Calculated properties

Calculations on a freestanding sheet of hexagonal BiTeCl (space group P6_3mc) (layer count 2) with HSE06@PBE yield a theoretical E_gap of 1.62 eV. When BiTeCl (P63mc) is measured, the band gap is 0.77 eV (an absorption edge that doping may raise slightly, at 5 K, by infrared transmission, on thin flakes). Calculations on tetragonal ordered Hf0.5Zr0.5Pt (space group P4mm) with OFR2 yield a theoretical E_gap of 0.00 eV. Calculations on monoclinic MgCd2STe2(010) (space group Cm) (11.0 Å thick layer) with DFT (r2SCAN) yield a theoretical E_gap of 2.26 eV. Calculations on a freestanding sheet of monoclinic ordered GaTe0.5Se0.5 (space group C2/m) (1 monolayer) with PBEsol+D3(BJ) yield a theoretical E_gap of 1.45 eV. In experiments on GaTe0.5Se0.5 (alloy, monoclinic, C2/m), the band gap is 1.8 eV (nanostructure, photoluminescence). With HISS, we obtain for η-UO3(100) (10.4 Å thick layer) a theoretical E_gap of 4.63 eV. Experiment gives bulk UO3 (phase not stated) a band gap of 2.3 eV. With hybrid DFT (HSE06), we obtain for a thin film exposing the (110) face of MgYAuCu (thickness ~7 Å, Pd replacing the outermost Au atoms) a theoretical E_gap of 0.00 eV. Calculations on NiAs-type NbS(11-20) (4.9 Å thick layer) with hybrid DFT (HSE06) yield a theoretical E_gap of 0.00 eV. Calculations on monoclinic Ta2Nb2Cr6CoNi (space group P2/m) with hybrid DFT (HSE06) yield a theoretical E_gap of 0.00 eV. Calculations on tetragonal Ba2PbPdO4 (space group I4/mmm) with hybrid DFT (HSE06) yield a theoretical E_gap of 0.00 eV. Calculations on monoclinic ordered Hf0.5Zr0.5SeH2 (space group Pm) with r2SCAN0 yield a theoretical E_gap of 1.70 eV. Calculations on monoclinic ordered In0.25Al0.75P0.75As0.25(010) (space group Cm) (7.9 Å thick layer) with N12-SX yield a theoretical E_gap of 2.05 eV. With hybrid DFT (HSE06), we obtain for orthorhombic Ag2SiS3 (space group Cmc2_1) a theoretical E_gap of 2.48 eV. Calculations on BaPd2InAl (space group P4/nmm) with hybrid DFT (HSE06) yield a theoretical E_gap of 0.00 eV. With TPSS, we obtain for orthorhombic InAl2N3 (space group Imm2) a theoretical E_gap of 1.75 eV. With HISS, we obtain for the (110) surface of NiTeO4 (space group Imma) (4.3 Å film) (remark: not the ground state) a theoretical E_gap of 3.83 eV. With DFT (r2SCAN), we obtain for orthorhombic Ti6VRh5(010) (space group Cmmm) (19.3 Å thick layer) a theoretical E_gap of 0.00 eV.